DFT results

NpCaTl2S4 [P2/m] | r2SCAN+rVV10 | calculated band gap Eg: 0.76 eV
GaSe [C2/m] | HSE | calculated band gap Eg: 2.16 eV; vs measured: GaSe (phase not stated): band gap = 2.0 eV (approximate value)
UPbLi2Br8 [P-1] | HSE | calculated band gap Eg: 2.74 eV
Zn2PbRb3F9 [P-3m1] | HSE | calculated band gap Eg: 5.51 eV
ZrSc2Li2S6 [C2/m] | HSE | calculated band gap Eg: 2.22 eV
Ag2BaGeS4 [I-42m] | HSE | calculated band gap Eg: 1.66 eV; vs measured: band gap = 2.02 eV (powder, UV-Vis-NIR diffuse reflectance)
SnTl2K2O6 [C2/m] | HSE | calculated band gap Eg: 2.47 eV
Y2RuGe2 [C2/m] | HSE | calculated band gap Eg: 0.00 eV
Bi2YbCaCs2 [P-4m2] | HSE | calculated band gap Eg: 1.48 eV
VK3O3Se [P2_1/m] | r²SCAN | calculated band gap Eg: 3.09 eV
NaGaNbP3O12 [R3c] | HSE | calculated band gap Eg: 4.27 eV
CsCuCl2 [R-3m] | HSE | calculated band gap Eg: 4.87 eV